Calculated properties

When TlPbF3 (Pnma) is calculated with r²SCAN+rVV10, the cell volume per atom is 18.5 Å³ per atom.
When CoPdF6 (R-3) is calculated with r²SCAN+U, the cell volume per atom is 12.1 Å³ per atom.
We ran r²SCAN+U+rVV10 on CuMnF5 (C2/c) and found that its cell volume per atom is 12.4 Å³ per atom.
When HgAu2(CN)4 (C2/m) is calculated with r²SCAN+rVV10, the cell volume per atom is 17.3 Å³ per atom.
When MgF2·4H2O (C2/m) is calculated with r²SCAN+D3, the cell volume per atom is 9.1 Å³ per atom.
We ran r²SCAN+rVV10 on vacancy-ordered double perovskite Cs2TiBr6 and found that its cell volume per atom is 33.2 Å³ per atom.
When Ca2CoAlO5 (P1) is calculated with DFT-r2SCAN, the cell volume per atom is 11.6 Å³ per atom.
When SrBe4O5 (P1) is calculated with r²SCANh, the cell volume per atom is 9.5 Å³ per atom.
We ran DFT-r2SCAN on NaScPb (F-43m) and found that its cell volume per atom is 29.2 Å³ per atom.
We ran DFT-r2SCAN on SrCa2SnS4 (R-3m) and found that its cell volume per atom is 24.8 Å³ per atom.
We ran DFT-HSE06 on Rb3NaBe2F8 (P-3m1) and found that its cell volume per atom is 15.6 Å³ per atom. Experiment gives it a volume of 15.75 Å³/atom (diffraction).
When Pr3Sm2Au4 (P63/mcm) is calculated with DFT-r2SCAN, the cell volume per atom is 27.3 Å³ per atom.
We ran DFT-r2SCAN on LaRh2Cu2B (Cmm2) and found that its cell volume per atom is 15.0 Å³ per atom.
When LaNi4B4 (P42/n) is calculated with DFT-r2SCAN, the cell volume per atom is 10.9 Å³ per atom.
We ran r²SCAN+U on NiGaF6 (R-3) and found that its cell volume per atom is 11.4 Å³ per atom.
When Mn6RhAl3 (R-3m) is calculated with DFT-r2SCAN, the cell volume per atom is 14.2 Å³ per atom.